[r²SCAN] Si4GeSn3 (space group Cm), (001) biaxial strain, ε = -3%: lattice parameter along the a axis = 13.52 Å, b-axis lattice constant = 4.014 Å, lattice parameter c = 7.346 Å, mass per unit volume = 4.559 g/cm³, mean nearest-neighbour (NN) spacing = 2.460 Å, minimum first-shell distance around Sn = 2.533 Å
[GGA-PBEsol] RbLiTa2O6 (space group Fm-3m): lattice parameter along the a axis = 7.964 Å, mass per unit volume = 7.235 g/cm³, mean nearest-neighbour (NN) spacing = 2.156 Å, minimum first-shell distance around Li = 2.816 Å, longest Li bond length in the first coordination shell = 2.816 Å
[GGA-PBEsol] LaAgO2 (space group R-3m), at 10 GPa: lattice parameter along the a axis = 3.678 Å, lattice parameter c = 17.86 Å, mass per unit volume = 6.639 g/cm³, mean nearest-neighbour (NN) spacing = 2.065 Å
[PBE+D3(BJ)] In2SeS (space group P-6m2): lattice parameter along the a axis = 3.945 Å, lattice parameter c = 16.42 Å, mass per unit volume = 5.114 g/cm³, mean nearest-neighbour (NN) spacing = 2.592 Å, minimum first-shell distance around In = 2.547 Å, longest In bond length in the first coordination shell = 2.791 Å
[r²SCAN] ZrTi2N3 (space group Immm), +0.5% biaxial strain in the (001) plane: lattice parameter along the a axis = 3.103 Å, b-axis lattice constant = 4.405 Å, lattice parameter c = 9.245 Å, mass per unit volume = 6.018 g/cm³, mean nearest-neighbour (NN) spacing = 2.143 Å, minimum first-shell distance around Zr = 2.202 Å
[GGA-PBE] Cu2Al2SbPCl2 (space group C2), (100) biaxial strain, ε = +0.8%: lattice parameter along the a axis = 12.37 Å, b-axis lattice constant = 5.811 Å, lattice parameter c = 6.533 Å, mass per unit volume = 3.212 g/cm³, mean nearest-neighbour (NN) spacing = 2.299 Å, minimum first-shell distance around Cu = 2.198 Å
[PBE+D3(BJ)] Al2NP (space group P-6m2), at 2 GPa: lattice parameter along the a axis = 3.649 Å, lattice parameter c = 5.377 Å, mass per unit volume = 2.649 g/cm³, mean nearest-neighbour (NN) spacing = 2.107 Å, minimum first-shell distance around P = 2.107 Å, longest P bond length in the first coordination shell = 2.107 Å
[GGA-PBE] MgZn2O3 (space group P3m1), -0.75% biaxial strain in the (0001) plane: lattice parameter along the a axis = 3.246 Å, lattice parameter c = 8.019 Å, mass per unit volume = 4.607 g/cm³, mean nearest-neighbour (NN) spacing = 1.990 Å, minimum first-shell distance around O = 1.977 Å, longest O bond length in the first coordination shell = 2.003 Å
[GGA-PBE] Cr3Mn3Zn2C2 (space group P4mm): lattice parameter along the a axis = 3.861 Å, lattice parameter c = 7.796 Å, mass per unit volume = 6.795 g/cm³, mean nearest-neighbour (NN) spacing = 2.094 Å
[GGA-PBEsol] RuCo2Cu (space group C2/m) (remark: not the ground state): lattice parameter along the a axis = 8.344 Å, b-axis lattice constant = 2.529 Å, lattice parameter c = 4.384 Å, mass per unit volume = 10.29 g/cm³, mean nearest-neighbour (NN) spacing = 2.505 Å, β angle of the conventional unit cell = 99.72 °
[GGA-PBEsol] LaLuO3 (space group P3m1), -0.75% biaxial strain in the (0001) plane: lattice parameter along the a axis = 3.701 Å, lattice parameter c = 5.905 Å, mass per unit volume = 8.578 g/cm³, mean nearest-neighbour (NN) spacing = 2.253 Å, minimum first-shell distance around Lu = 2.127 Å, longest Lu bond length in the first coordination shell = 2.169 Å
[GGA-PBE] 3C-carborundum (space group F-43m): lattice parameter along the a axis = 4.378 Å, mass per unit volume = 3.174 g/cm³, mean nearest-neighbour (NN) spacing = 1.896 Å, minimum first-shell distance around C = 1.896 Å, longest C bond length in the first coordination shell = 1.896 Å; vs experiment: a = 4.36 Å (β, cubic, 300 K), density 3.21 g/cm³ (3C)
[GGA-PBE] Sn2GeTe3 (space group P-3m1): lattice parameter along the a axis = 4.424 Å, lattice parameter c = 10.86 Å, mass per unit volume = 6.250 g/cm³, mean nearest-neighbour (NN) spacing = 3.108 Å
[GGA-PBEsol] Ti2HfCN2 (space group Immm), (100) biaxial strain, ε = -1.6%: lattice parameter along the a axis = 3.095 Å, b-axis lattice constant = 4.320 Å, lattice parameter c = 9.023 Å, mass per unit volume = 8.651 g/cm³, mean nearest-neighbour (NN) spacing = 2.147 Å, minimum first-shell distance around N = 2.149 Å
[GGA-PBEsol] CdZnGa4O8 (space group F-43m), P = 5 GPa: lattice parameter along the a axis = 8.429 Å, mass per unit volume = 6.486 g/cm³, mean nearest-neighbour (NN) spacing = 1.986 Å, minimum first-shell distance around O = 1.970 Å, longest O bond length in the first coordination shell = 2.081 Å, relative volume variation = -2.608 %
[PBE+U] Pr2GdNSe3 (space group Pnma): lattice parameter along the a axis = 12.96 Å, b-axis lattice constant = 4.131 Å, lattice parameter c = 13.45 Å
[GGA-PBEsol] Ni3In2Bi2 (space group C2/m): lattice parameter along the a axis = 12.55 Å, b-axis lattice constant = 4.133 Å, lattice parameter c = 5.378 Å, mass per unit volume = 10.30 g/cm³, mean nearest-neighbour (NN) spacing = 2.609 Å, β angle of the conventional unit cell = 107.9 °
[PBE+U] CoZnVO4 (space group P4122): lattice parameter along the a axis = 6.003 Å, lattice parameter c = 8.501 Å
[GGA-PBEsol] TaNbC (space group P2/m), -1% biaxial strain in the (001) plane: lattice parameter along the a axis = 4.883 Å, b-axis lattice constant = 3.071 Å, lattice parameter c = 5.412 Å, mass per unit volume = 11.70 g/cm³, mean nearest-neighbour (NN) spacing = 2.168 Å, minimum first-shell distance around C = 2.167 Å
[LDA] Cd3S2Te (space group P3m1): lattice parameter along the a axis = 4.227 Å, lattice parameter c = 10.41 Å, mass per unit volume = 5.451 g/cm³, mean nearest-neighbour (NN) spacing = 2.542 Å, minimum first-shell distance around Te = 2.716 Å, longest Te bond length in the first coordination shell = 2.776 Å
[GGA-PBEsol] Sc5C3N (space group P63mc), P = 3 GPa: lattice parameter along the a axis = 3.681 Å, lattice parameter c = 22.74 Å, mass per unit volume = 3.421 g/cm³, mean nearest-neighbour (NN) spacing = 2.119 Å, minimum first-shell distance around Sc = 2.052 Å, longest Sc bond length in the first coordination shell = 2.295 Å
[GGA-PBE] CoNiGeSi (space group P21), (001) biaxial strain, ε = +1.6%: lattice parameter along the a axis = 4.649 Å, b-axis lattice constant = 4.628 Å, lattice parameter c = 4.511 Å, mass per unit volume = 7.471 g/cm³, mean nearest-neighbour (NN) spacing = 2.378 Å, minimum first-shell distance around Ni = 2.367 Å
[GGA-PBEsol] YSc2Al3N6 (space group C2/m): lattice parameter along the a axis = 5.285 Å, b-axis lattice constant = 9.431 Å, lattice parameter c = 5.261 Å, mass per unit volume = 4.551 g/cm³, mean nearest-neighbour (NN) spacing = 2.049 Å, β angle of the conventional unit cell = 106.9 °
[GGA-PBE] Cu3SbTe4 (space group R3m), P = 1.5 GPa: lattice parameter along the a axis = 4.217 Å, lattice parameter c = 43.48 Å, mass per unit volume = 6.121 g/cm³, mean nearest-neighbour (NN) spacing = 2.586 Å, mean first-shell distance at the Te site = 2.538 Å
[r²SCAN] Hf3Si3N8 (space group C2), P = 10 GPa: lattice parameter along the a axis = 9.088 Å, b-axis lattice constant = 7.251 Å, lattice parameter c = 6.513 Å, mass per unit volume = 7.861 g/cm³, mean nearest-neighbour (NN) spacing = 1.778 Å, minimum first-shell distance around N = 1.684 Å
[r²SCAN] Pt4GeV (space group P-6m2), -1.2% biaxial strain in the (0001) plane: lattice parameter along the a axis = 4.302 Å, lattice parameter c = 5.604 Å, mass per unit volume = 16.71 g/cm³, mean nearest-neighbour (NN) spacing = 2.563 Å, minimum first-shell distance around V = 2.484 Å, longest V bond length in the first coordination shell = 2.832 Å
[GGA-PBE] Si5P6O25 (space group R-3): lattice parameter along the a axis = 7.981 Å, lattice parameter c = 24.38 Å, mass per unit volume = 2.691 g/cm³, mean nearest-neighbour (NN) spacing = 1.565 Å, minimum first-shell distance around Si = 1.607 Å, longest Si bond length in the first coordination shell = 1.804 Å
[GGA-PBE] PtNiGe2 (space group Pmc21), +1% [001] uniaxial strain: lattice parameter along the a axis = 3.592 Å, b-axis lattice constant = 6.055 Å, lattice parameter c = 5.640 Å, mass per unit volume = 10.80 g/cm³, mean nearest-neighbour (NN) spacing = 2.428 Å, minimum first-shell distance around Pt = 2.471 Å
[GGA-PBEsol] NbAg2 (space group I4/mmm), P = 9 GPa: lattice parameter along the a axis = 2.755 Å, lattice parameter c = 12.57 Å, mass per unit volume = 10.74 g/cm³, mean nearest-neighbour (NN) spacing = 2.755 Å
[PBE+D3(BJ)] HfSn3S3Se5 (space group Pm): lattice parameter along the a axis = 6.544 Å, b-axis lattice constant = 3.738 Å, lattice parameter c = 11.96 Å, mass per unit volume = 5.823 g/cm³, mean nearest-neighbour (NN) spacing = 2.622 Å, β angle of the conventional unit cell = 90.88 °
[GGA-PBEsol] GeSi2 (space group P-3m1), -1.2% [1-100] uniaxial strain: lattice parameter along the a axis = 3.863 Å, lattice parameter c = 9.540 Å, mass per unit volume = 3.443 g/cm³, mean nearest-neighbour (NN) spacing = 2.358 Å, minimum first-shell distance around Ge = 2.375 Å, longest Ge bond length in the first coordination shell = 2.452 Å
[GGA-PBE] cobalt rhodium oxide (space group Fd-3m), P = 4 GPa: lattice parameter along the a axis = 8.497 Å, mass per unit volume = 7.119 g/cm³, mean nearest-neighbour (NN) spacing = 1.989 Å, minimum first-shell distance around Co = 1.961 Å, longest Co bond length in the first coordination shell = 1.961 Å, relative volume variation = -2.073 %; vs experiment: CoRh2O4 (Fd-3m) at ambient pressure: a = 8.495 Å (powder, diffraction)